At the DFT-PBE level, Al$_2$GaP$_2$As [P3m1] (-1.5% biaxial strain parallel to (10$\bar{1}$0)) shows an atomic volume of 21.3 Å³ per atom.

At the PBE+U level, Sb2Co2Al2O9 [Pbam] shows an atomic volume of 11.9 Å³ per atom.

Experiment gives MnO2 (rutile, P42/mnm) an ordered moment of 2.34 μB (for Mn, neutron scattering). At the LAK level, manganese(IV) oxide (MnO$_2$) [P4$_2$nm] shows a hole effective mass m$_h$* harmonically averaged over directions of 1.759 mₑ and a maximum atom-resolved spin moment of 2.751 μB.

At the PET-OMat-S (machine-learned potential) level, PdSn [R-3m] shows an energy per atom referenced to the Pnma structure of 159.2 meV/atom.